| compound | symmetry | system | lab value | theory | volume [Å^3/atom] |
|---|---|---|---|---|---|
| beta-germanium nitride | - | -1.2% biaxial strain in the (0001) plane | - | PBEsol | 12 |
| K5Sr2P3 | Fmmm | - | - | LDA | 31 |
| CdI2-type cobalt(II) bromide | - | spins ferromagnetic | - | rev-vdW-DF2 | 24 |
| lithium aluminate (LiAlO2) | Cmmm | - | LiAlO2 (P41212): volume = 10.43 Å³/atom (345 K, diffraction) | SevenNet-l3i5 (machine-learned potential) | 11 |
| RuRhAl2 | Fm-3m | - | - | PBE | 13 |
| LaYCu2Sb4 | P4mm | -1.2% uniaxial strain along [100] | - | MACE-MPA-0 (machine-learned potential) | 24 |
| TiVO4 | I-4m2 | at 4 GPa | - | PBEsol | 11 |
| zinc telluride (ZnTe) | P63mc | - | ZnTe (F-43m): volume = 28.08 Å³/atom (diffraction) | PBE | 30 |
| TaNbW2Se8 | P-6m2 | -0.5% uniaxial strain along [11-20] | - | GFN1-xTB (tight binding) | 18 |
| InScSe3 | P63/mmc | - | - | LDA | 26 |
| Hg2ZnSe3 | I-4m2 | - | - | PET-OMat-S+D3(BJ) (machine-learned potential) | 27 |
| MnZnO2 | P3m1 | spins alternating (0001) planes | - | PBEsol | 12 |